Computed values

Q: What does vdW-DF2 give for double perovskite LiLa<sub>2</sub>RuO<sub>6</sub>?
A: The effective mass of electrons is 1.49 m0.

Q: What does GFN1-xTB (tight binding) give for TiO2(B) (C2/m) (+1.5% uniaxial strain along [010])?
A: The calculated lowest direct band-gap energy E<sub>dir</sub> is 2.106 eV.
When unstrained TiO2 (anatase, I41/amd) is measured, the smallest direct gap is 3.5 eV.

Q: What does MACE-MPA-0 (machine-learned potential) give for CuCo<sub>7</sub> (P4/mmm)?
A: The average volume per atom is 11.0 Å3/atom.

Task: estimate the r2SCAN result for ordered SnS<sub>0.25</sub>Se<sub>0.25</sub>Te<sub>0.5</sub> (Pm).
Answer: effective mass of electrons 0.18 m0

Task: estimate the HSE06+D3(BJ) result for SnO (Pmn2<sub>1</sub>) (+1% axial strain in the [001] direction).
Answer: calculated lowest direct band-gap energy E<sub>dir</sub> 2.599 eV
In experiments on unstrained SnO (P4/nmm), the smallest direct gap is 2.5 eV.

Q: What does PBEsol give for CaPd<sub>2</sub>As<sub>2</sub> (I4/mmm) (under biaxial strain of +3% in the (001) plane, other dimensions fixed) (remark: without LO-TO splitting)?
A: The maximum zone-center phonon frequency (no LO-TO splitting) is 206 cm^-1.

Q: What does r2SCAN give for rocksalt ZrN (Fm-3m) (under biaxial strain of +1.2% in the (001) plane) (remark: without LO-TO splitting)?
A: The maximum zone-center phonon frequency (no LO-TO splitting) is 498 cm^-1.

Task: estimate the RPBE result for Pb<sub>2</sub>FeTaO<sub>6</sub> (P4/mmm).
Answer: density of electronic states g(E) within roughly 0.2 eV on either side of the Fermi level 0.244 states/eV per atom, spin polarization P close to the Fermi level -54.25 % and highest spin moment of any atom 3.663 Bohr magnetons
Experiment gives Pb2FeTaO6 (alloy, R3m) an ordered moment of 3.08 μB (for Fe, 10 K, neutron powder diffraction).

Q: What does PBEsol give for Bi₂RuScO₆ (P4/mmm)?
A: The net spin moment is 0.11 Bohr magnetons per atom.

Q: What does PBEsol give for Ni<sub>6</sub>GaAl (P4/mmm)?
A: The unit cell dimension a is 3.523 angstrom, the lattice parameter c is 7.051 angstrom, the mass density is 8.516 g/cm^3, the avg. NN distance r<sub>NN</sub> is 2.490 angstrom, the shortest bond length from Ni to its first coordination sphere is 2.489 angstrom and the first-shell Ni bond distance (max.) is 2.495 angstrom.

Q: What does PBEsol give for GaAl3N4 (Cm) (remark: without LO-TO splitting)?
A: The maximum zone-center phonon frequency (no LO-TO splitting) is 711 cm^-1.

Q: What does r2SCAN give for K<sub>2</sub>GaBO<sub>4</sub> (F-43m)?
A: The average volume per atom is 13.4 Å3/atom.

Q: What does MACE-MPA-0 (machine-learned potential) give for CoCuAl<sub>2</sub> (P4/mmm) (+3% axial strain in the [001] direction)?
A: The strain energy E<sub>s</sub> is 2.778 meV/atom and the uniaxial stress (tension positive) is 2.276 GPa.

Q: What does WC give for RuFe<sub>5</sub>Pt<sub>2</sub> (Cmmm) (remark: doubtful: it includes the strain energy of another functional's geometry)?
A: The formation energy is -0.01 eV atom⁻¹.

Q: What does PET-MAD-S 1.6 (machine-learned potential) give for PdAu (R-3m) (+1.6% biaxial strain in the (0001) plane)?
A: The average volume per atom is 16.5 Å3/atom.

Task: estimate the PBEsol result for a nanosheet of AlCoP<sub>2</sub>S<sub>6</sub>.
Answer: avg. NN distance r<sub>NN</sub> 2.127 angstrom, vertical distance between the top and bottom atoms 3.016 angstrom, unit cell dimension a 5.784 angstrom and avg. NN distance at the Co site (6 neighbors) 2.406 angstrom

Task: estimate the HSE06 result for Ti2S3Se (P3m1).
Answer: calculated bandgap energy 0.00 eV

Q: What does PET-OMAD-S+D3(BJ) (machine-learned potential) give for Al<sub>4</sub>SeS<sub>3</sub> (P3m1)?
A: The average volume per atom is 21.2 Å3/atom.

Q: What does PBE+D3(BJ) give for Ag<sub>2</sub>ClBr (Imma) (under biaxial strain of +3.6% in the (001) plane)?
A: The calculated lowest direct band-gap energy E<sub>dir</sub> is 0.596 eV.

Q: What does LDA give for GeO (Cmc2<sub>1</sub>) (pressure: 1 GPa)?
A: The effective mass of electrons is 0.33 m0.

Q: What does PET-OMat-S (machine-learned potential) give for ZrSe<sub>2</sub> (Fm-3m) (remark: doubtful: it includes the strain energy of another functional's geometry)?
A: The relative energy E<sub>rel</sub> (reference: P21/c structure) is 216.3 meV/atom.

Q: What does SevenNet-0 (machine-learned potential) give for HfZr<sub>3</sub>S<sub>8</sub> (P-4m2) (remark: without LO-TO splitting)?
A: The maximum zone-center phonon frequency (no LO-TO splitting) is 317 cm^-1.

Q: What does PBE give for SrAg4PbO4 (C2)?
A: The shortest bond length from Ag to its first coordination sphere is 2.079 angstrom and the first-shell Ag bond distance (max.) is 2.105 angstrom.

Q: What does PBEsol give for Sr<sub>2</sub>ZrRuO<sub>6</sub> (I4/m)?
A: The density of electronic states g(E) within roughly 0.2 eV on either side of the Fermi level is 0.268 states/eV per atom, the spin polarization P close to the Fermi level is -96.20 % and the highest spin moment of any atom is 1.063 Bohr magnetons.

Task: estimate the SevenNet-l3i5 (machine-learned potential) result for Mg<sub>10</sub>TlAs (Amm2) (remark: doubtful: it relaxed to a cell whose proportions differ from the given one's by over 8%; without LO-TO splitting).
Answer: maximum zone-center phonon frequency (no LO-TO splitting) 230 cm^-1

Task: estimate the rev-vdW-DF2 result for VMoSe<sub>4</sub> (P-6m2).
Answer: net spin moment 0.14 Bohr magnetons per atom

Task: estimate the r2SCAN result for CoPdCuIn (F-43m) (with the lattice vectors of CoNiCuIn) (remark: doubtful).
Answer: density of electronic states g(E) within roughly 0.2 eV on either side of the Fermi level 0.562 states/eV per atom and spin polarization P close to the Fermi level -49.04 %

Q: What does PET-OMat-S (machine-learned potential) give for CoAuAl6 (P-6m2)?
A: The elastic stiffness constant C<sub>11</sub> is 101.6 GPa, the elastic stiffness constant C<sub>12</sub> is 166.2 GPa, the elastic stiffness constant C<sub>13</sub> is 54.10 GPa, the elastic stiffness constant C<sub>33</sub> is 172.6 GPa and the elastic stiffness constant C<sub>44</sub> is 4.60 GPa.

Task: estimate the MACE-MPA-0 (machine-learned potential) result for RuCoPtNi (Pmmm).
Answer: minimum optical phonon frequency ω<sub>min</sub> at the Γ point (imaginary modes negative) 102.5 cm^-1

Q: What does r2SCAN give for Hf4Al3C6 (P63/mmc)?
A: The mass density is 9.286 g/cm^3, the avg. NN distance r<sub>NN</sub> is 2.146 angstrom, the unit cell dimension a is 3.310 angstrom and the avg. NN distance at the Hf site (6 neighbors) is 2.350 angstrom.

Q: What does PBE give for β′-ZnAg (Pm-3m) (remark: doubtful)?
A: The average Fermi velocity is 13.99 10⁵ m/s.

Task: estimate the PET-MAD-S 1.6 (machine-learned potential) result for ZrRuB (P-62m).
Answer: average volume per atom 13.3 Å3/atom